{"compound": "WReS2Se2", "space_group": "P-6m2", "system": "+1.6% biaxial strain in the (11-20) plane", "method": "rev-vdW-DF2", "computed band gap [eV]": 0.0}
{"compound": "Ni2InBi", "space_group": "Pmn21", "system": "+4.5% biaxial strain in the (010) plane", "method": "revTPSS", "density of states within about 0.2 eV of the Fermi level [states/eV per atom]": 0.543, "energy relative to the unstrained cell [meV/atom]": 22.35, "mean in-plane stress, positive in tension [GPa]": 4.725}
{"compound": "ordered HgS0.8Se0.2", "space_group": "I-4m2, #119", "method": "PET-OMAD-S (machine-learned potential)", "formation energy [eV per atom]": -0.2}
{"compound": "In4AlN5", "space_group": "I4/mmm", "method": "SevenNet-0 (machine-learned potential)", "lowest optical phonon at the zone centre (negative if imaginary) [cm⁻¹]": -307.7}
{"compound": "MoPt2-type VPt2", "space_group": "Immm", "system": "+1.2% biaxial strain in the (100) plane", "method": "LAK", "density of states within about 0.2 eV of the Fermi level [states/eV per atom]": 0.627, "mean Fermi velocity [10⁵ m/s]": 5.154}
{"compound": "NbO", "space_group": "Pm-3m, #221", "method": "GGA-PBE", "lowest optical phonon at the zone centre (negative if imaginary) [cm⁻¹]": 146.4}
{"compound": "BiRuSc2O6", "space_group": "R3, #146", "system": "at the lattice parameters of BiRuFe2O6", "method": "LAK", "net magnetic moment [μB per atom]": 0.1}
{"compound": "Li2SnMoO6", "space_group": "R-3, #148", "method": "TPSS", "remark": "doubtful: it includes the strain energy of another functional's geometry", "formation energy [eV per atom]": -1.9}
{"compound": "Pb4MgSnTe6", "space_group": "P-3m1, #164", "system": "at the lattice parameters of Pb4CdSnTe6", "method": "GGA-PBE", "mean distance to the nearest neighbour [Å]": 3.207, "mean distance from the Mg site to its 6 nearest neighbours [Å]": 3.077}
{"compound": "InVO4", "space_group": "I41/a, #88", "method": "PBE0", "computed smallest direct gap [eV]": 3.999}
{"compound": "La3Sc2N5", "space_group": "C2/m", "system": "+1.5% biaxial strain in the (001) plane", "method": "GGA-PBEsol", "energy relative to the unstrained cell [meV/atom]": 5.773, "mean in-plane stress, positive in tension [GPa]": 4.072}
{"compound": "SbNbO4", "space_group": "Pnna, #52", "method": "GGA-PBE", "volume [Å³ per atom]": 14, "measured": "SbNbO4 (Pna21): volume = 13.47 Å³/atom (diffraction)"}
{"compound": "ordered Ga0.25Al0.75N", "space_group": "Cm, #8", "system": "-1% biaxial strain parallel to (001)", "method": "GGA-PBEsol", "computed smallest direct gap [eV]": 3.537, "measured": "Ga0.25Al0.75N (alloy, wurtzite, P63mc): band gap = 5.25 eV (film, 300 K, deep-UV photoluminescence)"}
{"compound": "LiH4GaO4", "space_group": "P2/m, #10", "method": "GGA-PBE", "remark": "doubtful: it includes the strain energy of another functional's geometry", "formation energy [eV per atom]": -1.3}
{"compound": "Bi3ScO6", "space_group": "P3m1", "method": "GGA-PBEsol", "formation energy [eV per atom]": -1.7}
{"compound": "Ba2TiSnO6", "space_group": "P4/mmm, #123", "method": "MACE-MPA-0 (machine-learned potential)", "remark": "without LO-TO splitting", "highest zone-center phonon frequency [cm⁻¹]": 644}